Simulation summary

DFT (r2SCAN) predicts that tetragonal calcium titanate has an orientationally averaged effective hole mass (harmonic average) of 1.962 m_e. DFT-PBEsol predicts that Al2 Mg1 O6 Zr1 (space group P4/mmm, no. 123) has an orientationally averaged effective hole mass (harmonic average) of 0.870 m_e. rVV10 predicts that ordered W0.25Mo0.75Te2 (space group Imm2, no. 44) (+1.5% strain applied along the [001] axis) has an orientationally averaged effective hole mass (harmonic average) of 1.365 m_e, a strain energy Es of 1.909 meV atom⁻¹ and a uniaxial stress σ (positive in tension) of 1.515 GPa. DFT-PBEsol predicts that MgCdZnS3 (space group P3m1) (+2.4% biaxial strain in the (0001) plane, other dimensions held) has an orientationally averaged effective hole mass (harmonic average) of 0.468 m_e. DFT (r2SCAN) predicts that ordered Mo0.5W0.5O3 (space group P4mm, no. 99) (remark: doubtful) has an orientationally averaged effective hole mass (harmonic average) of 1.599 m_e. DFT-PBEsol gives Ga1 In1 O6 Sc2 (space group R3, no. 146) (remark: doubtful) an orientationally averaged effective hole mass (harmonic average) of 2.225 m_e. PBE+D3 predicts that Ag2 As1 I1 Pb1 (space group P3m1, no. 156) has an orientationally averaged effective hole mass (harmonic average) of 0.268 m_e, a GH of 6.71 GPa, a VRH-averaged elastic modulus E of 18.89 GPa, a single-crystal elastic constant C11 of 49.48 GPa and a single-crystal elastic constant C12 of 31.11 GPa. DFT-PBE gives O1 Rb1 Se1 Y1 (space group Pmm2, no. 25) (remark: doubtful) an orientationally averaged effective hole mass (harmonic average) of 0.632 m_e. LAK predicts that K1 La1 O6 Sn2 (space group P4/mmm, no. 123) (remark: doubtful) has an orientationally averaged effective hole mass (harmonic average) of 1.918 m_e. DFT-PBEsol gives Ge1 Li8 O6 (space group R-3, no. 148) (+1.6% biaxial strain parallel to (0001)) (remark: doubtful) an orientationally averaged effective hole mass (harmonic average) of 1.367 m_e. DFT (r2SCAN) gives Ge2 Sb1 Sc1 Te5 (space group P3m1, no. 156) (+1.5% biaxial strain parallel to (0001)) an orientationally averaged effective hole mass (harmonic average) of 0.091 m_e. DFT-PBEsol predicts that TiSiO4 (space group P63mc) (remark: doubtful) has an orientationally averaged effective hole mass (harmonic average) of 1.767 m_e. DFT (r2SCAN) predicts that ordered In0.75Al0.25N (space group Cm, no. 8) (-0.75% biaxial strain parallel to (001)) has an orientationally averaged effective hole mass (harmonic average) of 0.296 m_e, a strain energy Es of 1.367 meV atom⁻¹ and an average of the two in-plane principal stresses (tension taken as positive) of -1.890 GPa. DFT-PBEsol gives ordered GaP0.8As0.2 (space group R3m, no. 160) an orientationally averaged effective hole mass (harmonic average) of 0.196 m_e. DFT-PBEsol gives Hf1 O6 Pb2 Ti1 (space group P4/mmm, no. 123) (at 8 GPa) an orientationally averaged effective hole mass (harmonic average) of 0.402 m_e. vdW-DF-cx gives Sr2GaSbO6 (space group P4/mbm) an orientationally averaged effective hole mass (harmonic average) of 1.352 m_e. GLLB-SC gives ordered Sc0.75Al0.25N (space group P-43m, no. 215) an orientationally averaged effective hole mass (harmonic average) of 3.410 m_e. GLLB-SC predicts that Ga1 In2 N4 Y1 (space group Pm, no. 6) (at 1.5 GPa) (remark: doubtful) has an orientationally averaged effective hole mass (harmonic average) of 0.429 m_e. DFT (r2SCAN) gives Al1 Ga1 N3 Y1 (space group P3m1, no. 156) (remark: doubtful) an orientationally averaged effective hole mass (harmonic average) of 1.048 m_e. DFT-PBE gives ordered Sn0.125Si0.875C (space group P3m1, no. 156) an orientationally averaged effective hole mass (harmonic average) of 0.621 m_e. mBJ predicts that O6 Pb2 Sc1 Ta1 (space group C2/m, no. 12) has an orientationally averaged effective hole mass (harmonic average) of 0.819 m_e. DFT (LDA) predicts that ordered WS0.25Se1.75 (space group P3m1, no. 156) (-3% strain applied along the [11-20] axis) has an orientationally averaged effective hole mass (harmonic average) of 1.025 m_e. DFT-PBEsol gives Al1 In1 Rb2 Se4 (space group I-42m, no. 121) an orientationally averaged effective hole mass (harmonic average) of 0.603 m_e, a GH of 13.38 GPa, a VRH-averaged elastic modulus E of 33.70 GPa, a single-crystal elastic constant C11 of 40.65 GPa and a single-crystal elastic constant C12 of 11.40 GPa. PBE+D2 gives orthorhombic silicon disulfide an orientationally averaged effective hole mass (harmonic average) of 1.531 m_e. DFT-PBE predicts that Br1 Ge2 N1 (space group Pmn21, no. 31) (lattice fixed to that of Ge2NCl) has an orientationally averaged effective hole mass (harmonic average) of 0.688 m_e. DFT-PBE gives Mg4 N4 Zr1 (space group P-43m, no. 215) ((001) in-plane biaxial strain of +1.5%, no out-of-plane cell relaxation) an orientationally averaged effective hole mass (harmonic average) of 1.253 m_e, a strain energy Es of 5.369 meV atom⁻¹ and an average of the two in-plane principal stresses (tension taken as positive) of 4.295 GPa. DFT-PBEsol predicts that Cd1 Ge1 Mg1 O6 Sn1 (space group R3, no. 146) (-1.5% biaxial strain parallel to (0001)) has an orientationally averaged effective hole mass (harmonic average) of 1.756 m_e, a strain energy Es of 6.022 meV atom⁻¹ and an average of the two in-plane principal stresses (tension taken as positive) of -5.731 GPa. rev-vdW-DF2 predicts that ordered In0.5Ga0.5Se (space group R3m, no. 160) (remark: doubtful: the gap is so narrow that the bands may be inverted) has an orientationally averaged effective hole mass (harmonic average) of 0.088 m_e. WC gives a sheet of PbSeO3 (-1.5% biaxial strain in its plane) an orientationally averaged effective hole mass (harmonic average) of 2.336 m_e. MS2 gives Na1 S1 Se1 Ta1 (space group P-6m2, no. 187) (remark: doubtful) an orientationally averaged effective hole mass (harmonic average) of 0.490 m_e. PBE+D3(BJ) gives gamma-InSe (space group R3m) an orientationally averaged effective hole mass (harmonic average) of 0.104 m_e. Experiment gives InSe (R3m) a hole mass of 0.17 m_e (gamma-rhombohedral, along c, quoted measured value from earlier work). DFT-PBE predicts that strontium magnesium fluoride (SrMgF4) (space group R-3m, no. 166) has an orientationally averaged effective hole mass (harmonic average) of 3.285 m_e, a single-crystal elastic constant C11 of 69.33 GPa, a single-crystal elastic constant C12 of 75.22 GPa, a single-crystal elastic constant C13 of 55.04 GPa and a single-crystal elastic constant C33 of 112.0 GPa.